C2H4N12 (P21/c): theory against experiment

Volume: calculated: r2SCAN+rVV10 10.41 Å³/atom | experiment: 10.91 Å³/atom (153 K, diffraction)